First-principles data

Within HSE06@PBE, the (10-10) surface of 4H-SiC (space group P63mc) (5.3 Å film, hydrogen-capped) is found to have a calculated Eg (direct) of 4.215 eV. Experimentally, bulk SiC (3C, F-43m) has a smallest direct gap of 6.0 eV (298 K).
orthorhombic SiGe(100) (space group Iba2, no. 45) (10.2 Å film, hydrogen-capped) was studied in rev-vdW-DF2 (remark: doubtful: the gap is so narrow that the bands may be crossed or inverted), where its calculated Eg (direct) equals 0.102 eV.
trigonal BeMgO₂(112̄0) (space group P3m1, no. 156) (4.5 Å film) was studied in HSE06@PBE, where its calculated Eg (direct) equals 4.903 eV.
A sheet of Ge2BiSb3Te8 (space group Pm) (1 layer) was studied in LDA (VWN), where its calculated Eg (direct) equals 0.538 eV.
A sheet of HfTiAs2Br2 (space group Pm) (1 layer) was studied in rVV10, where its calculated Eg (direct) equals 1.193 eV.
orthorhombic CaTi₂O₅ (space group Pmmn, no. 59) was studied in PBE, where its calculated Eg (direct) equals 3.085 eV.
rhombohedral Mg₄SiGe (space group R3̄m, no. 166) was studied in HSE06@PBE, where its calculated Eg (direct) equals 1.371 eV.
Within PBE0@PBE, rhombohedral Al₂O₃(112̄0) (space group R3̄, no. 148) (9.6 Å film) is found to have a calculated Eg (direct) of 6.211 eV. Experiment gives bulk Al2O3 (hR10, R-3c) a band gap of 8.7 eV (ceramic, >99% purity).
A sheet of In3GaTe4 (space group Pm) (2 layers) was studied in LDA, where its calculated Eg (direct) equals 0.903 eV.
Within PBEsol+D3, trigonal MgCdZnTe₃ (space group P3m1, no. 156) is found to have a calculated Eg (direct) of 0.824 eV.
monoclinic In₂GaAs₂Sb(010) (space group Cm, no. 8) (8.6 Å film) was studied in r2SCAN, where its calculated Eg (direct) equals 1.201 eV.
vacancy-ordered double perovskite Cs₂PtBr₆(110) (11.3 Å film) was studied in r2SCAN, where its calculated Eg (direct) equals 1.581 eV. Measurements on bulk Cs2PtBr6 (Fm-3m) find an optical gap of 1.88 eV (powder).
Within RPBE+D3(BJ), orthorhombic In₂Al₃P₅(100) (space group Imm2, no. 44) (8.0 Å film) is found to have a calculated Eg (direct) of 1.513 eV.
Within PBE0@PBE, a sheet of orthorhombic AgNO₂ (space group Imm2, no. 44) (2 layers) is found to have a calculated Eg (direct) of 3.909 eV.
monoclinic InGaAlP₃(010) (space group Cm, no. 8) (5.9 Å film) was studied in r2SCAN+D3(BJ), where its calculated Eg (direct) equals 1.111 eV.
Within HSE06, orthorhombic Pb₂OFCl(110) (space group Cmme, no. 67) (8.0 Å film) is found to have a calculated Eg (direct) of 3.558 eV.
Within HSE06@PBE, HfZrO4 (space group Cmmm) is found to have a calculated Eg (direct) of 5.545 eV.
A sheet of WMoO6 (space group Pmc21) (3 layers) was studied in r2SCAN+rVV10, where its calculated Eg (direct) equals 1.621 eV.
Within HSE06, wolframite-type ScNbO₄(001) (space group P2/c, no. 13) (7.6 Å film) is found to have a calculated Eg (direct) of 4.274 eV. In the lab, bulk ScNbO4 (monoclinic wolframite-type, P2/c) shows a band gap of 4.8 eV (powder, UV-vis diffuse reflectance).
A sheet of orthorhombic ScHO₂ (space group Cmc2₁, no. 36) (1 layer) was studied in HSEsol, where its calculated Eg (direct) equals 5.336 eV.
The (11-20) surface of Al2AsSb (space group P3m1) (8.4 Å film) was studied in PBE, where its calculated Eg (direct) equals 1.371 eV.
Within PBE+D3(BJ), Sr2PbO4-type Cd₂SnO₄(010) (5.0 Å film) is found to have a calculated Eg (direct) of 0.949 eV.
Within HSE06, trigonal Pb₂SnSe₃(112̄0) (space group P3̄m1, no. 164) (8.6 Å film) is found to have a calculated Eg (direct) of 1.527 eV. Experiment gives Pb2SnSe3 (alloy, Fm-3m) a band gap of 0.1 eV (film, doped, 2 K, infrared Landau-level magneto-spectroscopy).
rhombohedral CdHgSSe(112̄0) (space group R3m, no. 160) (6.4 Å film) was studied in HSE03, where its calculated Eg (direct) equals 1.782 eV.
Within HSEsol, the (110) surface of galena (PbS) (space group Fm-3m) (8.3 Å film) is found to have a calculated Eg (direct) of 1.940 eV. As measured, bulk PbS (rocksalt, Fm-3m) has a smallest direct gap of 0.41 eV (300 K, direct).
Within HSE06@PBE, Si(001) (4.1 Å film, hydrogen-capped) is found to have a calculated Eg (direct) of 3.386 eV. Experiment gives bulk Si (Fd-3m) a smallest direct gap of 3.5 eV (298 K, at zone centre).
monoclinic Sc₄AlN₅ (space group C2/m, no. 12) was studied in LDA (remark: doubtful: the gap is so narrow that the bands may be crossed or inverted), where its calculated Eg (direct) equals 1.223 eV.
The (100) face of argutite (GeO₂) (4.4 Å film) was studied in HSE06@PBE, where its calculated Eg (direct) equals 4.409 eV. In the lab, bulk GeO2 (rutile, P42/mnm) shows a band gap of 4.68 eV.
tetragonal Ga₂AlPAs₂(100) (space group I4̄m2, no. 119) (5.9 Å film) was studied in PBEsol, where its calculated Eg (direct) equals 0.642 eV.
Within HSEsol, ZnTe is found to have a calculated Eg (direct) of 1.895 eV. In the lab, ZnTe (F-43m) shows a band gap of 2.26 eV (cubic, 300 K).
AlN(101̄0) (8.1 Å film) was studied in LDA, where its calculated Eg (direct) equals 2.847 eV. As measured, bulk AlN (2H, P63mc) has a band gap of 6.2 eV (300 K).
Within LDA, rhombohedral MoS₂ is found to have a calculated Eg (direct) of 1.844 eV.